DFT results

GFN1-xTB (tight binding) run on Sn3Ge4Si3 in R3m, no. 160, sheared by +3.6% between the [1-100] and [0001] axes finished: strain energy Es = 2.248 meV atom⁻¹, shear stress σs = 0.769 GPa
DFT-PBE run on Zn4ZrP2As2 in P4/mmm, no. 123, +1% isotropic strain within the (001) plane finished: density of states N(E) averaged over approximately EF ± 0.2 eV = 0.164 states/eV per atom
DFT-PBE run on SiGe in P-6m2, -0.8% uniaxial strain along [11-20] finished: wavenumber of the lowest-lying optical phonon at the Brillouin zone centre (negative if imaginary) = 51.19 cm-1
DFT-r2SCAN run on cubic LaAlO3 in Pm-3m, no. 221, uniaxial strain ε = -0.8% along [111] finished: lattice parameter a = 3.778 Å, crystal density = 6.589 g/cm³, mean nearest-neighbour distance = 2.044 Å, shortest Al nearest-neighbour distance = 1.889 Å, distance from Al to its farthest first-shell neighbor = 1.889 Å, average transverse strain = 0.150 %; vs experiment: unstrained LaAlO3 (ideal cubic perovskite, Pm-3m): a = 3.818 Å; unstrained LaAlO3 (rhombohedral perovskite, R-3c): density = 6.51 g/cm³
DFT-PBE run on rock-salt TiN finished: V/N = 10 Å³ per atom; vs experiment: volume = 9.51 Å³/atom (diffraction)
PBE+D3(BJ) run on GaVS2Se2 in P2/m, no. 10, sheared by +3.6% between the [010] and [100] axes finished: mean nearest-neighbour distance = 2.416 Å, shortest V nearest-neighbour distance = 2.342 Å, distance from V to its farthest first-shell neighbor = 2.485 Å
WC run on c-Si finished: V/N = 20 Å³ per atom; vs experiment: volume = 20.02 Å³/atom (298 K, diffraction)
DFT (LDA) run on SnGeSeTe in Pmm2, no. 25, -0.75% isotropic strain within the (001) plane finished: strain energy Es = 1.067 meV atom⁻¹, direction-averaged in-plane stress σip (positive for tension) = -0.857 GPa
DFT-PBEsol run on MgAgZnPb in F-43m, no. 216 finished: density of states N(E) averaged over approximately EF ± 0.2 eV = 0.470 states/eV per atom, mean magnitude of the group velocity on the Fermi surface = 10.54 10⁵ m/s
PET-OMAD-S (machine-learned potential) run on ZrNbNi2 in Pm, no. 6 finished: V/N = 15 Å³ per atom
MACE-MPA-0+D3(BJ) (machine-learned potential) run on Cu2O in Pn-3m, +1.5% uniaxial strain along [001], other dimensions held (remark: without LO-TO splitting) finished: top zone-centre optical mode = 618 cm-1; vs experiment: unstrained Cu2O (cuprite, Pn-3m): highest zone-centre phonon = 605 cm⁻¹ (single crystal, infrared reflectance with Kramers-Kronig transformation)
SCAN run on GaAsP2S6 in P21, no. 4 finished: effective mass of electrons = 0.85 m_e
PET-MAD-S 1.6 (machine-learned potential) run on HgZnS2 in P63mc, no. 186, at the lattice parameters of HgZnSe2 finished: GH = 20.67 GPa, polycrystalline Young's modulus (Hill) = 50.87 GPa, elastic stiffness c11 = 56.68 GPa, elastic stiffness c12 = 20.90 GPa, elastic stiffness c13 = 13.17 GPa, elastic stiffness c33 = 76.22 GPa
SevenNet-l3i5 (machine-learned potential) run on Pb2ZrHfO6 in P4mm, no. 99 (remark: without LO-TO splitting) finished: top zone-centre optical mode = 716 cm-1
PBE+D3(BJ) run on GeC in R-3m, no. 166, at a pressure of 6 GPa (remark: doubtful) finished: lattice parameter a = 3.210 Å, cell parameter along the c axis = 18.07 Å, mean nearest-neighbour distance = 1.853 Å, shortest Ge nearest-neighbour distance = 1.853 Å, distance from Ge to its farthest first-shell neighbor = 1.853 Å
PET-OMAD-S (machine-learned potential) run on ZrSiC2 in P63mc, no. 186 (remark: without LO-TO splitting) finished: top zone-centre optical mode = 781 cm-1